YGa2AlN4 [I-4]
functional: PET-MAD-S 1.6+D3(BJ) (machine-learned potential)
remark: without LO-TO splitting
top optical phonon: 682 cm⁻¹

Br3 I1 [P-1, No. 2], under 1 GPa
functional: LDA
remark: without LO-TO splitting
top optical phonon: 218 cm⁻¹

Cs1 I1 O6 Pb1 [P312, No. 149], under 20 GPa
functional: r²SCAN
remark: without LO-TO splitting
top optical phonon: 750 cm⁻¹

Al2 Hf1 Mn3 [P4/mmm, No. 123], +5.4% [100]/[001] shear strain
functional: PBEsol
remark: without LO-TO splitting
top optical phonon: 343 cm⁻¹

Co3 Ta1 [Pmmn, No. 59]
functional: PBEsol
remark: without LO-TO splitting
top optical phonon: 279 cm⁻¹

As1 P1 Ru4 Si2 Sr2 [Amm2, No. 38], uniaxially strained by -3% along [010]
functional: MACE-MPA-0 (machine-learned potential)
remark: without LO-TO splitting
top optical phonon: 364 cm⁻¹

Rb2AuCuTe2 [C2/m]
functional: PBEsol
remark: without LO-TO splitting
top optical phonon: 273 cm⁻¹

ordered Ge0.375Si0.625 [R3m, No. 160], uniaxially strained by -1.6% along [0001]
functional: PBEsol
remark: without LO-TO splitting
top optical phonon: 490 cm⁻¹

Cl3 In1 Li2 [P-4m2, No. 115], under 4 GPa
functional: LDA
remark: without LO-TO splitting
top optical phonon: 517 cm⁻¹

Hf1 S6 Sn1 Zr1 [R3, No. 146], under 0.5 GPa
functional: rVV10
remark: without LO-TO splitting
top optical phonon: 319 cm⁻¹

ordered Ga0.5Al0.5P [R3m, No. 160]
functional: r²SCAN
remark: without LO-TO splitting
top optical phonon: 457 cm⁻¹

COSe [R3m]
functional: optPBE-vdW
remark: without LO-TO splitting
top optical phonon: 1940 cm⁻¹

Ba2 Pb1 S3 [P-3m1, No. 164]
functional: PET-MAD-S 1.6 (machine-learned potential)
remark: without LO-TO splitting
top optical phonon: 240 cm⁻¹

HfSc3Ir2 [Fmm2]
functional: HSE06
remark: without LO-TO splitting
top optical phonon: 240 cm⁻¹

La4Pt [P2/m]
functional: PET-OMat-S (machine-learned potential)
remark: without LO-TO splitting
top optical phonon: 129 cm⁻¹

orthorhombic copper metagermanate, (001) plane strained biaxially by +0.5%
functional: r2SCAN+D3(BJ)
remark: not the ground state; without LO-TO splitting
top optical phonon: 867 cm⁻¹
experiment: unstrained CuGeO3 (Pmma): highest zone-centre phonon 879 cm⁻¹ (Raman scattering)